Computed values

Crystal, Space group, System, Theory, Remark, Result, experimental value
silicon carbide, P42/mnm, -, HSE06+BSE, -, refractive index at 589 nm including excitonic effects 2.669, "SiC (β (cubic)): refractive index 2.63 (at 671 nm, approximate)"
Li2O, Pnma, -2.4% biaxial strain in the (001) plane, GGA-PBEsol, -, lowest optical-branch frequency at the BZ center (negative for an imaginary mode) 155.7 cm-1; average electronic part of the relative permittivity 3.087; orientationally averaged refractive index in the long-wavelength limit 1.757, "unstrained Li2O (Fm-3m): electronic permittivity 2.68 (infrared reflectivity); unstrained Li2O (cubic, Fm-3m): refractive index 1.644 (at 589 nm, 298 K)"
PSeCl, P3m1, -, PBEsol+D3, without LO-TO splitting, top zone-centre optical mode 398 cm-1, -
Fe3Se, Cmcm, -, DFT-LDA, -, DOS within ~0.2 eV of E_F 0.918 states/eV per atom; degree of spin polarisation around E_F -43.92 %; maximum atom-resolved spin moment 2.781 μ_B, -
KLaSe2, P-3m1, -, r²SCAN, -, m_e* 0.86 m_e, -
Hf4Mo, R-3m, -, r²SCAN, -, D_calc 13.07 g/cc; average distance from each atom to its closest neighbor 2.764 Å; cell parameter a 4.906 Å; cell parameter along the c axis 14.81 Å; Hf-site bond distance averaged over the first neighbor shell 3.121 Å, -
W2O2I3Br5, P1, -, rVV10, -, m_e* 0.45 m_e, -
CdHg3Te4, Amm2, -, DFT-LDA, without LO-TO splitting, top zone-centre optical mode 153 cm-1, -